{"compound": "Ti3InN", "space_group": "Pm-3m", "system": "-2% biaxial strain in the (001) plane", "method": "LDA", "remark": "doubtful", "elastic strain energy [meV/atom]": 4.659}
{"compound": "Sn3Ge8Pb", "space_group": "P3m1, #156", "system": "biaxially strained by -2.25% in the (11-20) plane, cell otherwise fixed", "method": "GFN1-xTB (tight binding)", "lowest q = 0 optical phonon frequency ν_opt (minus sign if imaginary) [cm^-1]": 16.51}
{"compound": "B33 TiNi", "space_group": "Cmcm, #63", "system": "(001) plane strained biaxially by -0.5%", "method": "HSEsol", "remark": "without LO-TO splitting", "highest optical phonon frequency at Γ [cm^-1]": 271}
{"compound": "rutile GeO2", "space_group": "P42/mnm", "system": "+4.5% shear strain between [001] and [100]", "method": "PBEsol on HSE06 bands + SOC", "direction-averaged μ_e at 300 K [cm²/Vs]": 418.3}
{"compound": "nickel trialuminide", "space_group": "C2/m, #12", "system": "ε_[100] = +2%, uniaxial", "method": "PET-OMAD-S (machine-learned potential)", "lowest q = 0 optical phonon frequency ν_opt (minus sign if imaginary) [cm^-1]": 78.40}
{"compound": "Sn2PbSi5", "space_group": "P-42m", "method": "PBEsol", "density of electronic states g(E) within roughly 0.2 eV on either side of the Fermi level [states/eV per atom]": 0.024, "arithmetic mean of the Voigt and Reuss shear moduli [GPa]": 38.41, "polycrystalline Young's modulus (Hill) [GPa]": 96.04, "single-crystal elastic constant C11 [GPa]": 101.0, "single-crystal elastic constant C12 [GPa]": 44.85, "single-crystal elastic constant C13 [GPa]": 46.08}
{"compound": "Ga2SbTe4", "space_group": "I4/m, #87", "method": "r2SCAN", "cell volume per atom [Å^3/atom]": 33}
{"compound": "Ti2Ir2NiCuAl2", "space_group": "P-4m2", "method": "PBEsol", "enthalpy of formation [eV/atom]": -0.7}
{"compound": "Ti2WMoSi4", "space_group": "Pmm2, #25", "method": "HSE06", "density of electronic states g(E) within roughly 0.2 eV on either side of the Fermi level [states/eV per atom]": 0.380}
{"compound": "AlGa5InSb7", "space_group": "R3m, #160", "method": "HSE06", "calculated bandgap [eV]": 0.6}
{"compound": "Ca2SrSSe2", "space_group": "Immm, #71", "method": "r²SCAN+D3(BJ)", "remark": "doubtful: it includes the strain energy of another functional's geometry", "enthalpy of formation [eV/atom]": -2.4}
{"compound": "tetragonal AGS", "system": "ε_[001] = +0.75%, uniaxial", "method": "PBEsol", "remark": "doubtful", "relative permittivity ε_r (electronic contribution, averaged over directions)": 7.617, "orientationally averaged refractive index in the long-wavelength limit": 2.760, "experimental value": "unstrained AgGaS2 (I-42d): electronic permittivity = 5.7 (optical reflectivity); unstrained AgGaS2 (chalcopyrite, I-42d): refractive index = 2.4 (mid-infrared)"}
{"compound": "Zn2AuCaSi", "space_group": "I4mm, #107", "method": "r2SCAN", "cell volume per atom [Å^3/atom]": 19}
{"compound": "disodium diselenide", "space_group": "P6_3/mmc, #194", "method": "HSE06", "enthalpy of formation [eV/atom]": -0.9, "experimental value": "formation enthalpy = -193.9 kJ/mol (reaction calorimetry in liquid ammonia)"}
{"compound": "AlB3Sb4", "space_group": "Cm, #8", "method": "PBEsol", "enthalpy of formation [eV/atom]": 0.4}
{"compound": "GaBNP", "space_group": "Pmc2_1, #26", "system": "ε = -3.6% along [100], all other strain components zero", "method": "GW (G₀W₀@r²SCAN)", "calculated direct gap E_g,dir [eV]": 1.578}
{"compound": "Ga2Fe2S5", "space_group": "P-3m1, #164", "system": "ε_[11-20] = +1.2%, uniaxial", "method": "r2SCAN", "remark": "not the ground state", "net spin moment [Bohr magnetons per atom]": 0.9}
{"compound": "PtNiMnSc", "space_group": "F-43m, #216", "method": "WC", "density of electronic states g(E) within roughly 0.2 eV on either side of the Fermi level [states/eV per atom]": 0.669, "Fermi velocity averaged over the Fermi surface [10⁵ m/s]": 4.766, "spin polarisation near the Fermi level [%]": -18.75, "maximum atom-resolved spin moment [Bohr magnetons]": 3.833}
{"compound": "zinc germanium dinitride", "space_group": "R-3m, #166", "method": "DD-r²SCANH", "calculated bandgap [eV]": 2.1, "experimental value": "ZnGeN2 (Pna21): band gap = 3.4 eV (photoluminescence)"}
{"compound": "cubic Hf3N4", "space_group": "I-43d", "system": "+1.5% uniaxial strain along [110]", "method": "LC-ωPBE", "calculated direct gap E_g,dir [eV]": 6.747, "experimental value": "unstrained Hf3N4 (I-43d): band gap = 1.8 eV (at an unstated temperature, by x-ray absorption and emission)"}
{"compound": "ZnNiNa2O4", "space_group": "P2/m, #10", "method": "PBEsol", "calculated bandgap [eV]": 0.0}
{"compound": "Nd2AuZnSi2", "space_group": "P-6m2", "method": "HSEsol", "density of electronic states g(E) within roughly 0.2 eV on either side of the Fermi level [states/eV per atom]": 1.055, "spin polarisation near the Fermi level [%]": 92.35, "maximum atom-resolved spin moment [Bohr magnetons]": 3.520}
{"compound": "PdTiGe", "space_group": "F-43m, #216", "system": "(110) plane strained biaxially by -1.5%", "method": "revPBE0", "cell volume per atom [Å^3/atom]": 17, "experimental value": "unstrained PdTiGe (P-62m): volume = 15.52 Å³/atom (293 K, diffraction)"}
{"compound": "Pt2Ir2Ca4C3N", "space_group": "Fmmm, #69", "method": "r2SCAN", "lowest q = 0 optical phonon frequency ν_opt (minus sign if imaginary) [cm^-1]": 42.34}
{"compound": "NiO", "space_group": "R-3m", "system": "-3% uniaxial strain along [1-100], other dimensions held", "method": "HSE06", "maximum zone-centre vibrational frequency of the computational cell [cm^-1]": 577.9, "maximum atom-resolved spin moment [Bohr magnetons]": 1.690, "elastic strain energy [meV/atom]": 9.569, "uniaxial stress σ (positive in tension) [GPa]": -11.48, "experimental value": "unstrained NiO (NaCl type, rhombohedrally distorted, R-3m): ordered moment = 1.8 μB (for Ni)"}
{"compound": "Hf3B4", "space_group": "Immm, #71", "method": "r²SCAN-L", "cell volume per atom [Å^3/atom]": 12}
{"compound": "Ga3In2BP6", "space_group": "Pmm2, #25", "method": "optB88-vdW", "direction-averaged hole mass m_h (harmonic mean) [m0]": 0.185}
{"compound": "NbWIrO9", "space_group": "P3m1", "method": "r2SCAN", "density of electronic states g(E) within roughly 0.4 eV on either side of the Fermi level [states/eV per atom]": 0.325}
{"compound": "TaKAs2", "space_group": "I-42d, #122", "system": "(001) plane strained biaxially by +1.6%", "method": "r²SCAN+SOC", "elastic strain energy [meV/atom]": 1.782, "average in-plane stress (tensile positive) [GPa]": 0.535}
{"compound": "Si2CGe", "space_group": "P3m1, #156", "system": "(0001) plane strained biaxially by +0.8%", "method": "r2SCAN", "out-of-plane strain ε_⊥ for the (0001) orientation [%]": -0.262}
{"compound": "AlIn3SbAs3", "space_group": "R3m, #160", "method": "PBEsol", "arithmetic mean of the Voigt and Reuss shear moduli [GPa]": 26.97, "polycrystalline Young's modulus (Hill) [GPa]": 69.54, "single-crystal elastic constant C11 [GPa]": 96.59, "single-crystal elastic constant C12 [GPa]": 37.19, "single-crystal elastic constant C13 [GPa]": 31.06, "single-crystal elastic constant C33 [GPa]": 102.8}
{"compound": "SnAu4Sb", "space_group": "P4mm, #99", "method": "LDA", "calculated bandgap [eV]": 0.0}